Computed values

A (10-10) slab of dinickel germanide (Ni<sub>2</sub>Ge) (P6<sub>3</sub>/mmc) (thickness t = 14.0 Å) was studied in PBE, where its work function equals 4.70 eV. Within r²SCAN, a hcp copper(0001) slab (thickness t = 10.3 Å) is found to have a density of states within about 0.2 eV of the Fermi level of 0.337 states/eV per atom. Within HSE06@PBE, Bi2Sb2Se3Te3 (Cm) is found to have a calculated band gap of 0.25 eV. Within r²SCAN, S5 Se1 Sn4 Te2 (Cm) is found to have a mean distance from Se to its 3 nearest neighbours of 2.740 Å and a mean distance from Te to its 3 nearest neighbours of 2.906 Å. Within PBE, a neutral vacant S site (next to 3 Cd and 1 Zn) in Cd1 S2 Zn1 (P3m1) (pure-element reservoirs, 36-atom supercell) is found to have a defect formation energy of 2.00 eV. Within PBEsol, a (110) slab of tetrataenite (NiFe) (thickness t = 8.7 Å) is found to have a density of states within about 0.2 eV of the Fermi level of 0.875 states/eV per atom, a spin polarisation near the Fermi level of -58.30 % and a largest spin moment on one atom of 2.903 μB. The (100) surface of SiGeO4 (P21) (4.4 Å film) was studied in r²SCAN+D3(BJ), where its electron affinity equals 3.76 eV. Ge1 N4 Si1 Zn2 (P2<sub>1</sub>) was studied in PBE, where its mean distance from Ge to its 4 nearest neighbours equals 1.891 Å and its mean distance from Si to its 4 nearest neighbours equals 1.772 Å. a Mg1 O2 Zn1(11-20) slab (R3m) (thickness t = 8.2 Å) was studied in PBEsol, where its electron affinity equals 3.33 eV. Within vdW-DF-C09, the (100) surface of VSnO4 (Cmmm) (13.0 Å film) is found to have a calculated band gap of 0.25 eV. Ge1 O8 Si3 (Cmmm) was studied in LDA (VWN), where its calculated widest gap near the Fermi level equals 3.948 eV and its calculated gap between filled and empty levels equals 3.948 eV. a Ni3 Pd2(110) slab (I4/mmm) (thickness t = 3.8 Å) was studied in SevenNet-l3i5 (machine-learned potential), where its surface energy equals 1.70 J/m². Within PBEsol, a (100) slab of niobium diphosphide (NbP<sub>2</sub>) (C2/m) (thickness t = 7.7 Å) is found to have a surface energy of 2.41 J/m². Within r²SCAN+D3(BJ), a sheet of WSeS (C2/m) (1 layer) is found to have a calculated smallest direct gap of 1.827 eV. Experiment gives WSeS (alloy, P63/mmc) an optical gap of 1.77 eV (1 layer, micro-photoluminescence peak). A (100) slab of silver metagermanate (Ag<sub>2</sub>GeO<sub>3</sub>) (Pmmn) (thickness t = 6.1 Å) was studied in PBEsol, where its ionization potential equals 5.43 eV. Within PBE, a free-standing 2D crystal of Mo1 O6 W1 (Amm2) (1 layer thick) is found to have a calculated band gap of 0.00 eV.